Simulation summary

Compound; Symmetry; System; Theory; Remark; Theoretical smallest direct gap [eV]; experiment
ordered ZrGe0.5Sn0.5O4; I-4; -; HSE; -; 5.451; -
Cs2O; Fm-3m; -; HSE; -; 2.919; Cs2O (R-3m): smallest direct gap = 2.2 eV (powder, 4.2 K, optical absorption)
Sn4N4At3Br; Fmm2; -; optB88-vdW; doubtful: the gap is so narrow that the bands may be crossed or inverted; 0.336; -
ordered Rb0.25K0.5Na0.25Br; P2/m; -1.5% biaxial strain in the (001) plane; GGA-PBEsol; -; 4.090; -